Simulation summary

Cu2InAlO4 in P-3m1 was studied in GW (G0W0 from PBE), where its calculated smallest direct gap equals 2.371 eV.
HfZn$_2$Ga in P4/mmm, tetragonal was studied in r2SCAN, where its elastic constant C13 equals 70.69 GPa, its elastic constant C33 equals 193.2 GPa, its elastic constant C44 equals 82.41 GPa, its Poisson's ratio (Hill average) equals 0.234, its longitudinal speed of sound in a polycrystal equals 4.715 km/s and its transverse speed of sound in a polycrystal equals 2.780 km/s.
Within PBE, Zn$_6$HgTe$_7$ in R3m, rhombohedral is found to have a mean electron mass of 0.05 electron masses.
wurtzite MgS in P63mc was studied in r2SCAN, where its volume equals 23 Å³ per atom. In the lab, MgS (Fm-3m) shows a volume of 17.61 Å³/atom (diffraction).